At the DFT-r2SCAN level, a neutral rhodium vacancy (4-fold site) in hexagonal Rh6ScAs4 (P-6m2) (vs. pure elements, 33 atoms/cell) shows a formation energy of 0.72 eV.

According to r2SCAN+SOC, orthorhombic SnZnCu2S4 (Pmc2_1) has a volume of 19.9 Å³ per atom. When SnZnCu2S4 (I-4) is measured, the volume is 20.02 Å³/atom (293 K, diffraction).

At the r2SCAN+rVV10 level, tetragonal Cr2CdSrO8 (I-4m2) shows a volume of 14.0 Å³ per atom.

According to r2SCAN+D4, a neutral Zn vacancy (site 6 of 6) in Zn6S2SeTe3 (Cm) (36-atom cell) has a theoretical widest gap near the Fermi level of 1.251 eV and a theoretical gap between filled and empty levels of 0.000 eV.

At the DFT-r2SCAN level, a neutral aluminum vacancy in tetragonal AlMn2Ti (P4/mmm) (simulation box of 32 atoms) (remark: doubtful) shows a mean outward shift of the defect site's first shell of neighbours of -0.019 Å and a largest shift of a host atom of 0.053 Å.

According to r2SCAN+rVV10, monoclinic Mo3WSe6Te2 (Pm) has a lattice constant a of 5.811 Å, a lattice constant b of 3.361 Å and a lattice constant c of 13.52 Å.

According to DFT-PBEsol, the monoclinic BeAs2(001) surface (P2_1/c) (film thickness 11.0 Å) has a surface energy of 0.96 J/m².

At the DFT-r2SCAN level, the monoclinic Pb3SSe2(010) surface (P2_1/m) (film thickness 6.4 Å) shows a theoretical smallest direct gap of 1.126 eV.

At the r2SCAN+rVV10 level, the neutral zinc self-interstitial in monoclinic ZnSi3O7 (Cc) (simulation box of 44 atoms) shows a theoretical widest gap near the Fermi level of 3.403 eV and a theoretical gap between filled and empty levels of 3.403 eV.

At the DFT-HSE06 level, the trigonal CrTl2NaCl6(11-20) surface (P-3m1) (film thickness 13.8 Å) shows an electron affinity of 3.88 eV.

At the MACE-MPA-0 (machine-learned potential) level, monoclinic NiCoPt5Fe3 (Pm) shows a volume of 13.9 Å³ per atom.

According to DFT-r2SCAN, orthorhombic LiNaCs2TeSe (I2_12_12_1) has a transverse speed of sound in a polycrystal of 1.467 km/s and an elastic Debye temperature of 148.7 K.